PdAuAl4 (R-3m), (11-20) surface, 4.2 Å film by PW91 => work function Φ 4.52 eV
Ru3W (No. 194), (0001)-oriented surface, 6.5 Å film by LDA => work function Φ 4.92 eV
Fe2As (P4/nmm), (001) surface, 17.3 Å film by r2SCAN (remark: doubtful) => work function Φ 4.17 eV
Nb2AsP (Pc), (010) surface, 4.8 Å film by PBE => work function Φ 4.78 eV
NiCoSi4 (No. 166), (11-20)-oriented surface, 3.8 Å film by vdW-DF-C09 => work function Φ 4.62 eV
Mo2Se2TeS, substitutional tin on the molybdenum site (SnMo) (next to 2 Mo, 2 S, 3 Se and 1 Te) in a sheet, 1 in 12 by PBE (remark: doubtful) => work function Φ 5.08 eV
Pt2Si (I4/mmm), (100) surface, 9.8 Å film by PBE => work function Φ 5.27 eV [observed: Pt2Si (I4/mmm): work function 5.6 eV]
CdPbTe2 (No. 186), 2D slab, 3 layers by LDA (remark: doubtful) => work function Φ 3.18 eV
Zr4CAs4 (No. 139), (100)-oriented surface, 7.0 Å film by PBE => work function Φ 4.23 eV
TiZrSe4 (No. 10), 2D slab, 2 layers by r2SCAN+SOC => work function Φ 5.50 eV
NbVSe4 (No. 65), (100)-oriented surface, 8.7 Å film by PBEsol => work function Φ 5.08 eV
NiZnSn2 (P-3m1), (10-10) surface, 3.6 Å film by PBE => work function Φ 4.24 eV
MnP-type NiSi (No. 62), (001)-oriented surface, 11.2 Å film by PBE => work function Φ 4.44 eV [observed: NiSi (Pnma): work function 4.82 eV]
NaTl-type ZnLi (No. 227), (111)-oriented surface, 14.2 Å film by LDA => work function Φ 3.10 eV
Ag2Li (No. 164), (0001)-oriented surface, 6.9 Å film by r2SCAN => work function Φ 4.12 eV
dhcp Co, (0001)-oriented surface, 6.0 Å film by LDA => work function Φ 5.39 eV [observed: Co (hcp, P63/mmc): work function 5.1 eV ((0001) face, 300 K, photoemission)]
Si3C (No. 160), (11-20)-oriented surface, 4.9 Å film by LDA => work function Φ 5.24 eV
Pt2GeSi (No. 31), (100)-oriented surface, 7.3 Å film by PBE => work function Φ 4.75 eV
PtIn2 (Fm-3m), (110) surface, 6.8 Å film by PBEsol => work function Φ 4.45 eV
VTaP2 (No. 44), (010)-oriented surface, 8.2 Å film by r2SCAN => work function Φ 4.89 eV
CrGeTe2, (10-10)-oriented slab, about 11 Å thick (on the ordered crystal's own axes) by PBE => work function Φ 4.35 eV
NbSi2, (0001) film, about 9 Å thick, with Mo for the outermost Nb by PBEsol => work function Φ 4.45 eV
NiCoFe2B2 (No. 42), (110)-oriented surface, 5.4 Å film by PBE => work function Φ 4.46 eV
IrRu (No. 166), (11-20)-oriented surface, 6.7 Å film by LDA => work function Φ 4.57 eV